DFT results

Ba6MgZnSe8 in R32, no. 155
functional: SG4
remark: without LO-TO splitting
highest zone-center phonon frequency: 366 cm⁻¹

BeCd2O3 in Imm2, no. 44, under biaxial strain of -2.4% in the (001) plane
functional: r2SCAN
remark: without LO-TO splitting
highest zone-center phonon frequency: 770 cm⁻¹

KCuS in Cmcm, no. 63
functional: LDA
remark: without LO-TO splitting
highest zone-center phonon frequency: 442 cm⁻¹

In3NP2 in P63mc
functional: r2SCAN
remark: without LO-TO splitting
highest zone-center phonon frequency: 518 cm⁻¹

strontium pyrotantalate (Sr2Ta2O7) in Cmcm, no. 63, under +1.12% shear between [100] and [001]
functional: PBEsol
remark: without LO-TO splitting
highest zone-center phonon frequency: 865 cm⁻¹

Ba2MgInZn2Ga4 in C222, -0.5% biaxial strain in the (001) plane
functional: r2SCAN
remark: without LO-TO splitting
highest zone-center phonon frequency: 244 cm⁻¹

elemental fluorine (F) in Fmmm, no. 69, P = 2 GPa
functional: vdW-DF3-opt2
remark: without LO-TO splitting
highest zone-center phonon frequency: 945 cm⁻¹

ZrSn2S4Se2 in P3m1, no. 156, P = 2 GPa
functional: rVV10
remark: without LO-TO splitting
highest zone-center phonon frequency: 330 cm⁻¹

ZrSiC2 in P6_3mc, no. 186
functional: PET-OMAD-S (machine-learned potential)
remark: without LO-TO splitting
highest zone-center phonon frequency: 813 cm⁻¹

Cd6HgSe3Te4 in R3m, no. 160
functional: PBEsol
remark: without LO-TO splitting
highest zone-center phonon frequency: 185 cm⁻¹

Cs2K2ZnP2 in R-3m, -0.75% biaxial strain in the (11-20) plane
functional: PBEsol
remark: without LO-TO splitting
highest zone-center phonon frequency: 414 cm⁻¹

LuScIn2N4 in Cmmm, no. 65
functional: MACE-MPA-0 (machine-learned potential)
remark: without LO-TO splitting
highest zone-center phonon frequency: 558 cm⁻¹

LaSc2Mg3 in P4/mmm, no. 123
functional: HSE06
remark: without LO-TO splitting
highest zone-center phonon frequency: 263 cm⁻¹

GeSi3 in P3m1, no. 156, P = 2 GPa
functional: r2SCAN
remark: without LO-TO splitting
highest zone-center phonon frequency: 510 cm⁻¹
experiment: Si0.75Ge0.25 (diamond-type random alloy, Fd-3m): highest zone-centre phonon 502 cm⁻¹ (film, 300 K, Raman scattering)

silver zinc phosphate (AgZnPO4) in I-4, no. 82, under biaxial strain of +1.6% in the (001) plane
functional: PBEsol+U
remark: without LO-TO splitting
highest zone-center phonon frequency: 992 cm⁻¹

CdRhNiTl in F-43m, no. 216
functional: PBEsol
remark: without LO-TO splitting
highest zone-center phonon frequency: 179 cm⁻¹

FrYSe2 in R-3m, no. 166, uniaxial strain ε = +0.8% along [11-20]
functional: PET-MAD-S 1.6 (machine-learned potential)
remark: without LO-TO splitting
highest zone-center phonon frequency: 187 cm⁻¹

SnPbTe2 in R-3m, no. 166
functional: PBEsol
remark: without LO-TO splitting
highest zone-center phonon frequency: 110 cm⁻¹
experiment: Pb0.5Sn0.5Te (alloy, cubic rocksalt, Fm-3m): highest zone-centre phonon 29.04 cm⁻¹ (5 K, inelastic neutron scattering)

3R-MoSe2 in R3m, -3% uniaxial strain along [11-20]
functional: GFN1-xTB (tight binding)
remark: doubtful: it relaxed to a cell whose proportions differ from the given one's by over 8%; without LO-TO splitting
highest zone-center phonon frequency: 294 cm⁻¹
experiment: MoSe2 (bilayer, P63/mmc): highest zone-centre phonon 354 cm⁻¹ (few layers, 2 layers, 4 K, near-resonant Raman)

Pd3AuZn4 in P4/mmm, no. 123
functional: PET-MAD-S 1.6 (machine-learned potential)
remark: without LO-TO splitting
highest zone-center phonon frequency: 198 cm⁻¹

RaAuSeF in P4/nmm, -0.5% biaxial strain in the (110) plane
functional: HSE06
remark: without LO-TO splitting
highest zone-center phonon frequency: 245 cm⁻¹

Ba3CaTe4 in Cmmm, no. 65
functional: optB88-vdW
remark: without LO-TO splitting
highest zone-center phonon frequency: 161 cm⁻¹

Ca2CdIBr5 in Cm, no. 8
functional: HSE06+D3(BJ)
remark: without LO-TO splitting
highest zone-center phonon frequency: 242 cm⁻¹

Sc6CuAuIn4 in I4/mmm, no. 139, under biaxial strain of -1.5% in the (001) plane
functional: MACE-MPA-0 (machine-learned potential)
remark: without LO-TO splitting
highest zone-center phonon frequency: 201 cm⁻¹